Computed values

* monoclinic Ba1 S1 Se3 Sr5 Te2 in Cm, no. 8, uniaxially strained by -0.8% along [100]: SOGGA energy difference ΔE with respect to the unstrained lattice 0.543 meV/atom, uniaxial stress σ (positive in tension) -0.671 GPa
* rhombohedral C1 Ge6 Si1 in R3m, no. 160, uniaxially strained by -1% along [0001]: DFT-LDA density of states N(E) averaged over approximately E_F ± 0.2 eV 0.062 states/eV per atom, energy difference ΔE with respect to the unstrained lattice 1.166 meV/atom, uniaxial stress σ (positive in tension) -1.985 GPa
* rhombohedral Hf1 S6 Sn1 V1 in R3, no. 146: rVV10 density of states N(E) averaged over approximately E_F ± 0.2 eV 0.344 states/eV per atom
* trigonal B1 Ba1 Br1 O3 Pb1 in P3, no. 143, ε_biax = +2.4% in the (0001) plane, all other strains zero: r2SCAN-L energy difference ΔE with respect to the unstrained lattice 5.747 meV/atom, mean in-plane stress σ_∥ (positive = tensile) 2.057 GPa
* trigonal Ge12 Si3 Sn1 in P3m1, no. 156, under biaxial strain of +1.5% in the (0001) plane: r2SCAN meta-GGA (remark: without LO-TO splitting) highest-frequency Γ mode without LO–TO splitting 393 cm-1
* CaLu3 in P-6m2: r2SCAN meta-GGA (remark: doubtful) room-temperature resistivity 134.4 μΩ-cm
* tetragonal Al3 Ca1 Zn1 in I4mm, no. 107: SevenNet-0 (machine-learned potential) lowest Γ-point phonon frequency excluding acoustic modes (imaginary reported as negative) 98.11 cm-1
* trigonal Ga2 Na2 S1 Te3 in P3m1, no. 156: HSE06+D3(BJ) cell volume per atom 28.6 Å^3/atom
* tetragonal Ge3 Si1 Ta8 in P422, no. 89: r2SCAN meta-GGA calculated band gap 0.00 eV
* cubic Au1 O6 Sc1 Sr2 in Fm-3m, no. 225: HSE06 hybrid DFT polycrystalline Poisson's ratio ν (Hill average) 0.260, longitudinal sound speed in the polycrystalline material 6.527 km s⁻¹, S-wave velocity of the polycrystalline material 3.717 km s⁻¹, Debye temperature Θ_D from the average sound velocity 525.5 K
* tetragonal Si2 Y1 in I4/mmm, no. 139: DFT-LDA lowest Γ-point phonon frequency excluding acoustic modes (imaginary reported as negative) 183.9 cm-1
* HfS3 in P21/m, +3% uniaxial strain along [100]: DD-RSH-CAM calculated direct band gap 2.237 eV; vs lab value: HfS3 (monoclinic ZrSe3-type, P21/m): smallest direct gap = 2.3 eV (nanostructure, UV-vis-NIR absorption)
* monoclinic Ca2 O7 P2 in C2/m, no. 12: DFT-LDA calculated band gap 5.26 eV; vs lab value: Ca2 O7 P2 (phase not stated): optical gap = 8.3 eV
* RbMgSbI6 in P312: BEEF-vdW cell volume per atom 47.8 Å^3/atom
* tetragonal Cl2 Li4 O1 in I4/mmm, no. 139: SevenNet-0 (machine-learned potential) (remark: without LO-TO splitting) highest-frequency Γ mode without LO–TO splitting 575 cm-1
* 2H-AgInO2 in P6_3/mmc, no. 194: HSE06 hybrid DFT calculated direct band gap 2.538 eV; vs lab value: AgInO2 (3-layer polytype, R-3m): smallest direct gap = 3.0 eV (powder, diffuse reflectance)
* cubic Ir1 Ti1 Zn2 in F-43m, no. 216: RPA@r2SCAN E_form -0.41 eV atom⁻¹
* cubic Cu1 Hf1 In1 Pd1 in F-43m, no. 216, under biaxial strain of +4.5% in the (110) plane: r2SCAN meta-GGA lowest Γ-point phonon frequency excluding acoustic modes (imaginary reported as negative) 64.81 cm-1
* rhombohedral Ir4 S1 Sb4 Se3 in R3, no. 146: HSE06 hybrid DFT E_form -0.65 eV atom⁻¹
* trigonal Au2 Cr1 O2 in P-3m1, no. 164: MACE-MPA-0 (machine-learned potential) (remark: without LO-TO splitting) highest-frequency Γ mode without LO–TO splitting 523 cm-1
* trigonal S5 Se5 V4 Zr1 in P3m1, no. 156: r2SCAN+D3(BJ) calculated band gap 0.00 eV
* rhombohedral Be1 Cs4 Sb2 in R-3m, no. 166: MACE-MPA-0 (machine-learned potential) (remark: without LO-TO splitting) highest-frequency Γ mode without LO–TO splitting 754 cm-1
* rhombohedral Al1 Co3 Hf2 in R-3m, no. 166: HSE06 hybrid DFT bulk modulus B 178 GPa
* orthorhombic Ca3 F2 Si1 in Cmcm, no. 63: PET-MAD-S 1.6 (machine-learned potential) lowest Γ-point phonon frequency excluding acoustic modes (imaginary reported as negative) 58.10 cm-1
* rhombohedral Cd1 S1 Se3 Sn3 in R3m, no. 160, lattice parameters set to Pb3CdSSe3 values: HSE06 hybrid DFT (remark: doubtful: a control may not isolate what it is meant to, or may not be quite as described) calculated band gap 0.74 eV
* tetragonal B1 Mg3 N3 in P4/mmm, no. 123, under biaxial strain of -2% in the (001) plane: DFT-LDA cell volume per atom 10.0 Å^3/atom; vs lab value: unstrained B1 Mg3 N3 (P63/mmc): volume = 12.46 Å³/atom (diffraction)
* trigonal Al2 As6 B1 Ga3 in P3m1, no. 156, under biaxial strain of +1.6% in the (0001) plane: HSE06 hybrid DFT cell volume per atom 21.9 Å^3/atom
* tetragonal Ga1 Ni1 Pd1 in P4/nmm, no. 129: HSE06 hybrid DFT E_form -0.55 eV atom⁻¹
* monoclinic In2 Te1 in C2/m, no. 12, ε_biax = -4.5% in the (001) plane, all other strains zero: DFT-LDA calculated band gap 0.00 eV
* W2Nb in Cmcm, +1.2% biaxial strain in the (100) plane: HISS+SOC cell volume per atom 16.6 Å^3/atom
* tetragonal Ag2 K1 P1 Te4 in I-42m, no. 121: r2SCAN+D4 E_form -0.24 eV atom⁻¹
* orthorhombic Al4 As3 Ga2 P3 in Pmm2, no. 25: HSE06 hybrid DFT calculated band gap 2.04 eV